Ga₂AlNSb₂ (space group I-4m2) by HSE06 → formation energy 0.52 eV per atom
LiNbPtHg (space group F-43m) by PBEsol → volume 15.7 Å³ per atom
CdAl4As4Se (space group R3m) by PET-OMat-S (machine-learned potential) → lowest optical phonon at the zone centre (negative if imaginary) 36.76 cm⁻¹
CuCd2GaS4 (space group I-4) by HSE06 → lowest optical phonon at the zone centre (negative if imaginary) 64.60 cm⁻¹
GaAl₂N₃ (space group I-4m2), (001) in-plane biaxial strain of -3% by PBEsol (remark: doubtful) → hole mass (harmonic mean over directions) 0.580 m_e
Sn₂GeSe₃ (space group P3m1) by PBEsol → volume 24.7 Å³ per atom
Ga₈PAs₃Sb₄ (space group R3m) by PET-MAD-S 1.6 (machine-learned potential) (remark: without LO-TO splitting) → highest zone-center phonon frequency 355 cm⁻¹
GeP (space group P-3m1) by rVV10 → volume 22.1 Å³ per atom [experimental value: GeP (C2/m): volume = 20.75 Å³/atom (90 K, diffraction)]